Calculated properties

| formula | symmetry | case | functional | remark | result | observed |
|---|---|---|---|---|---|---|
| OsTlBr6 | R-3m, rhombohedral | -0.75% axial strain in the [11-20] direction | PBEsol | - | volume 29.7 Å³ per atom | - |
| Ba2CoZnO2S2 | P3m1 | +2.4% biaxial strain in the (0001) plane | LAK | - | net magnetic moment 0.38 μB per atom | - |
| CuNiO2 | Pmmm | -1% uniaxial strain along [010] | PET-OMat-S (machine-learned potential) | - | volume 10.7 Å³ per atom | - |
| D019 MoIr3 | - | +1.5% axial strain in the [1-100] direction | r2SCAN | - | volume 14.6 Å³ per atom | unstrained MoIr3 (P63/mmc): volume 14.29 Å³/atom (diffraction) |
| C4H6As10 | P21/c | at 1 GPa | SG4 | doubtful: the gap is so narrow that the bands may be crossed or inverted | computed band gap 0.13 eV | - |
| Pb5ZnSe3Te3 | P3m1, trigonal | - | revM11 | - | computed smallest direct gap 4.582 eV | - |
| CsI3 | R-3m | - | TPSS | - | computed smallest direct gap 2.321 eV | CsI3 (Pnma): band gap 1.79 eV (single crystal) |
| Zr2MnIr2NiAl2 | Fmm2, orthorhombic | - | r2SCAN | - | density of states within about 0.4 eV of the Fermi level 0.452 states/eV per atom | - |
| Hf2O | P42/mnm, tetragonal | - | HSE06 | - | density of states within about 0.2 eV of the Fermi level 0.308 states/eV per atom | - |
| Fe2Al3 | P-3m1, trigonal | using the Fe2Ga3 cell parameters | r2SCAN | - | computed band gap 0.00 eV | - |
| calcium indium oxide | Fd-3m, cubic | - | BEEF-vdW | - | computed smallest direct gap 2.055 eV | CaIn2O4 (Pnma): band gap 3.2 eV (powder, approximate, RuO2-loaded photocatalyst) |
| HfMoN2 | P-6m2, hexagonal | at 12 GPa | PBEsol | - | density of states within about 0.2 eV of the Fermi level 0.363 states/eV per atom | - |
| WNb2Ge2Si4 | C2/m, monoclinic | - | PBEsol | - | density of states within about 0.2 eV of the Fermi level 0.271 states/eV per atom | - |
| Zr2Sn2S7Se | P3m1, trigonal | - | GW (G0W0@r2SCAN) | - | computed smallest direct gap 2.176 eV | - |
| FeAlGe | I4mm, tetragonal | - | MS1 | - | density of states within about 0.2 eV of the Fermi level 0.189 states/eV per atom; mean Fermi velocity 5.376 10⁵ m/s; spin polarisation near the Fermi level 100 %; largest spin moment on one atom 1.174 μB | - |
| Pt7Co | Fm-3m, cubic | using the Ru7Co cell parameters | HSE06 | - | density of states within about 0.2 eV of the Fermi level 0.465 states/eV per atom; spin polarisation near the Fermi level -0.37 %; largest spin moment on one atom 2.404 μB | - |
| Ti3Ag3Au | Cmmm, orthorhombic | - | PBEsol | - | net magnetic moment 0.07 μB per atom | - |
| Pb3Zn2Te5 | R-3m, rhombohedral | - | PET-MAD-S 1.6 (machine-learned potential) | - | elastic constant C44 22.52 GPa; Poisson's ratio (Hill average) 0.355; longitudinal speed of sound in a polycrystal 2.872 km/s; transverse speed of sound in a polycrystal 1.361 km/s; elastic Debye temperature 146.8 K | - |
| Mn2Pd3Ge | P-3m1, trigonal | at 6 GPa | rVV10 | - | net magnetic moment 1.41 μB per atom | - |
| Li4SnS4 | I-42m | - | PBEsol | - | bulk modulus 22 GPa | - |
| La2Ni2In | P4/mbm, tetragonal | - | optB88-vdW | - | density of states within about 0.2 eV of the Fermi level 0.690 states/eV per atom | - |
| C7H5NS5 | P-1 | -0.5% uniaxial strain along [100] | HSE06+D3(BJ) | - | computed smallest direct gap 1.954 eV | - |
| K2TeCl4I2 | I4/m | - | sX-LDA | - | computed band gap 2.14 eV | - |
| GeCO4 | I-4, tetragonal | - | mBJ | - | mean electron effective mass 0.83 electron masses | - |
| magnesium hafnate | R-3, rhombohedral | - | r2SCAN | - | volume 11.3 Å³ per atom | - |
| La12AlSn3 | P4/mmm, tetragonal | - | MACE-MPA-0 (machine-learned potential) | - | formation energy -0.42 eV per atom | - |
| Cu3SbS4 | Amm2, orthorhombic | Ima2-ordered | SevenNet-l3i5 (machine-learned potential) | doubtful: a label or description may not fit the structure that was computed | energy relative to the P-43m order 55.26 meV/atom | - |
| Cr7S8 | C2/m, monoclinic | using the Cr7Se8 cell parameters | v2-sregTM | - | density of states within about 0.4 eV of the Fermi level 0.518 states/eV per atom; spin polarisation near the Fermi level 45.43 %; largest spin moment on one atom 3.510 μB | - |
| Sn7Ge4Si | P3m1, trigonal | - | PET-OMat-S (machine-learned potential) | - | elastic constant C44 21.33 GPa; Poisson's ratio (Hill average) 0.261; Vickers hardness (empirical estimate) 3.589 GPa; longitudinal speed of sound in a polycrystal 3.774 km/s; transverse speed of sound in a polycrystal 2.147 km/s; elastic Debye temperature 226.5 K | - |
| Mg2Ni3Si Laves phase | - | - | PET-MAD-S 1.6 (machine-learned potential) | - | volume 12.9 Å³ per atom | - |
| distrontium copper trioxide | Immm, orthorhombic | ε_biax = -1.5% in the (100) plane | r2SCAN | - | lattice constant a 3.551 Å; lattice constant b 3.875 Å; lattice constant c 12.44 Å; density 5.566 g/cm³; mean distance to the nearest neighbour 2.109 Å; shortest distance from Sr to its first shell of neighbours 2.458 Å | Sr2CuO3 (Immm): a = 3.503, b = 3.916, c = 12.716 Å (diffraction, on the paper's own axes) |
| Hf3Si3N8 | R3, rhombohedral | ε_biax = +4.5% in the (0001) plane | PBEsol | - | mean electron effective mass 1.75 electron masses | - |